{"compound": "As2Cd2Sr", "space_group": "P-3m1", "method": "PBEsol", "cell volume per atom [A^3/atom]": 25}
{"compound": "NNb", "space_group": "I41md", "method": "PET-OMAD-S+D3(BJ) (machine-learned potential)", "cell volume per atom [A^3/atom]": 10, "expt.": "NNb (Fm-3m): volume = 10.47 Å³/atom (diffraction)"}